Simulation summary

Within r²SCAN, ScVBO4 (space group Pnma, No. 62) is found to have an average volume per atom of 10.0 Å^3/atom.
Experiment gives CaTiO3 (Pnma) a volume of 11.18 Å³/atom (diffraction). Within r²SCAN+U, calcium titanate (space group R-3, No. 148) is found to have an average volume per atom of 12.1 Å^3/atom.
Within r²SCAN+rVV10, Ba2PtPo6 (space group Fm-3m, No. 225) is found to have an average volume per atom of 34.7 Å^3/atom.
Within r²SCAN+rVV10, Ca2PBr (space group R-3m, No. 166) is found to have an average volume per atom of 26.7 Å^3/atom.
Within r²SCAN, intermetallic BaPd3Sn2 (space group P6mm, No. 183) is found to have an average volume per atom of 22.6 Å^3/atom.
Within r²SCAN, uranium ruthenium boride (URuB) (space group Pnma, No. 62) is found to have an average volume per atom of 14.7 Å^3/atom.
Within r²SCAN, CsGdTe4 (space group P4/nbm) is found to have an average volume per atom of 38.2 Å^3/atom.
Within r²SCAN+rVV10, Tl3BiI6 (space group C2/m) is found to have an average volume per atom of 42.3 Å^3/atom.